Simulation summary

| compound | symmetry | case | method | remark | result | experimental value |
|---|---|---|---|---|---|---|
| YRu3AlAs | P-6m2, no. 187 | - | PET-OMat-S (machine-learned potential) | without LO-TO splitting | highest zone-center phonon frequency 425 cm⁻¹ | - |
| ZnPb2Sn3Te5Se | Cm, no. 8 | - | PET-MAD-S 1.6 (machine-learned potential) | - | shear modulus (Hill average) 14.67 GPa; Young's modulus (Hill average) 37.32 GPa; Poisson's ratio (Hill average) 0.272; longitudinal speed of sound in a polycrystal 2.692 km/s; transverse speed of sound in a polycrystal 1.506 km/s; elastic Debye temperature 155.2 K | - |
| SmIr3B | Pm-3m, no. 221 | - | LDA | - | calculated band gap 0.00 eV | - |
| 2H-TaS2 | P63/mmc, no. 194 | - | HSE06+D3(BJ) | - | density of states within about 0.2 eV of the Fermi level 0.603 states/eV per atom | - |
| CrPt12Zn3 | P4/mmm, no. 123 | -1.5% biaxial strain parallel to (001) | r2SCAN | - | strain normal to the (001) plane 1.816 % | - |
| Au4AgPd | C2/m, no. 12 | - | r2SCAN | - | mean distance from the Pd site to its 12 nearest neighbours 2.885 Å | - |
| SmAgPb | P63mc | +1.5% shear strain between [1-100] and [0001] | PBEsol | - | spin polarisation near the Fermi level 84.92 %; largest spin moment on one atom 5.626 μB; shear stress 0.473 GPa | - |
| Ba2CoNiN2 | Pmmm, no. 47 | - | PET-OMat-S (machine-learned potential) | - | elastic Debye temperature 304.8 K | - |
| Ti2AlC MAX phase | P63/mmc, no. 194 | - | r2SCAN | - | lattice constant a 3.055 Å; lattice constant c 13.72 Å; density 4.037 g/cm³; mean distance to the nearest neighbour 2.299 Å; shortest distance from Al to its first shell of neighbours 2.886 Å; longest distance from Al to its first shell of neighbours 3.055 Å | a = 3.04, c = 13.6 Å (powder, XRD), density = 4.1 g/cm³ (211 MAX phase) |
| CuZnO2 | P3m1, no. 156 | - | PBEsol+D3(BJ) | - | density of states within about 0.2 eV of the Fermi level 0.677 states/eV per atom; mean Fermi velocity 2.171 10⁵ m/s | - |
| Cd4ZnSTe4 | Cm | - | PBEsol | - | formation energy -0.42 eV per atom | - |
| TaRh | R-3m, no. 166 | - | r2SCAN-L | doubtful: it includes the strain energy of another functional's geometry | energy relative to the Pmma structure 259.1 meV/atom | - |